* O6SSeSr2 [#6]: MACE-MPA-0 (machine-learned potential) (remark: without LO-TO splitting) highest Γ-point phonon frequency 869 cm⁻¹
* AgAs2CaCo [#119]: DFT (PBEsol) electronic DOS in a window of about ±0.4 eV centered on the Fermi energy 0.715 states/eV per atom, maximum atom-resolved spin moment 1.166 Bohr magnetons
* Rb2PtCl4 [P4/mmm], on the lattice of Cs2PtCl4: DFT (PBEsol) (remark: without LO-TO splitting) highest Γ-point phonon frequency 329 cm⁻¹
* P2Ru2Y [#139], uniaxial strain ∥ [001]: +2%: DFT (PBE) electronic DOS in a window of about ±0.2 eV centered on the Fermi energy 0.382 states/eV per atom, E_strained − E_unstrained 3.461 meV atom⁻¹, uniaxial normal stress (compression negative) 3.413 GPa
* ordered Mg0.25Cd0.5Zn0.25O [#156]: revPBE+U volume per atom 15 Å³ per atom
* HfSTe, nanosheet: DFT (r2SCAN) (remark: doubtful) ionization potential 4.8 eV
* BaAg2Se2 [I4/mmm], -1% biaxial strain in the (001) plane: SevenNet-0 (machine-learned potential) E_strained − E_unstrained 1.107 meV atom⁻¹, mean in-plane stress (negative in compression) -0.707 GPa
* SnBeSe2 [R-3m]: PBE+SOC electronic DOS in a window of about ±0.2 eV centered on the Fermi energy 0.187 states/eV per atom, average Fermi velocity 5.332 10⁵ m/s
* zinc-blende NV: LDA (VWN) (remark: doubtful: it includes the strain energy of another functional's geometry) ΔE relative to the B1 phase 252.1 meV atom⁻¹
* IrSi [P213], +1% uniaxial strain along [001]: DFT (PBEsol) (remark: without LO-TO splitting) highest Γ-point phonon frequency 361 cm⁻¹
* AgSn [P3m1]: rSCAN theoretical E_g 0.0 eV
* BiNiO3 [#161], ferromagnetic order: DFT (r2SCAN) (remark: doubtful: it includes the strain energy of another functional's geometry) E_f -1.1 eV per atom
* Al2B3N3P2 [#8], pressurized to 20 GPa: DFT (r2SCAN) volume per atom 9 Å³ per atom
* ordered W0.5Mo0.5SeTe [#187], biaxial ε_∥ = -2.4%, (0001) plane: rev-vdW-DF2 strain perpendicular to the (0001) plane 1.195 %
* Fe2MnNi6Pt3 [#25], biaxial ε_∥ = +2.4%, (100) plane: LAK electronic DOS in a window of about ±0.4 eV centered on the Fermi energy 0.438 states/eV per atom, degree of spin polarisation around E_F -37.56 %, maximum atom-resolved spin moment 3.856 Bohr magnetons
* CdMnTe2 [#47]: HSE03 magnetic moment per atom 0.0 μ_B/atom
* CuLiNa2Te2 [#187]: DFT (PBEsol) lowest q = 0 optical phonon frequency ν_opt (minus sign if imaginary) 48.66 cm⁻¹
* ordered GaP0.4As0.6 [#44]: WC CBM effective mass 0.05 mₑ
* rutile-type O2Si: revTPSS theoretical E_g^dir 5.488 eV; vs expt.: optical gap 8.75 eV (single crystal, 290 K, optical absorption threshold)
* ordered CdS0.25Se0.25Te0.5 [#6], biaxial ε_∥ = +1.5%, (001) plane: DFT (PBEsol) (remark: without LO-TO splitting) highest Γ-point phonon frequency 253 cm⁻¹
* ordered In0.6Ga0.4P0.8As0.2 [#160]: DFT (PBE) hole effective mass (harmonic mean over directions) 0.082 mₑ
* HfO6Pb2Sn [#107], cell parameters taken from Pb2HfTiO6: DFT (PBEsol) CBM effective mass 0.30 mₑ
* CoFe2Ni3Pt2 [#25]: DFT (PBE) electronic DOS in a window of about ±0.2 eV centered on the Fermi energy 0.633 states/eV per atom, degree of spin polarisation around E_F -44.61 %, maximum atom-resolved spin moment 2.953 Bohr magnetons
* Cd2Mg3S3Se3Zn [#8], uniaxial strain ∥ [010]: -1.5%: DFT (PBE) hole effective mass (harmonic mean over directions) 0.415 mₑ, E_strained − E_unstrained 1.031 meV atom⁻¹, uniaxial normal stress (compression negative) -0.818 GPa